Simulation summary

compound & symmetry & system & method & result & expt. \\
\hline
D022 Al3Ti & - & - & DFT (PBEsol) & unit-cell edge length a 3.816 Å; c-axis length 8.557 Å; crystallographic density D_x 3.434 g/cc; mean nearest-neighbour distance 2.698 Å & a = 3.85, c = 8.59 Å (D0_22), density 3.36 g/cm³ \\
rutile GeO2 & P42/mnm & +1% biaxial strain in the (001) plane & DFT (PBEsol) & unit-cell edge length a 4.466 Å; c-axis length 2.866 Å; crystallographic density D_x 6.080 g/cc; mean nearest-neighbour distance 1.881 Å; shortest O nearest-neighbour distance 1.881 Å; maximum first-shell bond length around oxygen 1.939 Å & unstrained GeO2 (P42/mnm): a = 4.395, c = 2.859 Å (diffraction); unstrained GeO2 (α, tetragonal, P42/mnm): density 6.239 g/cm³ (293 K) \\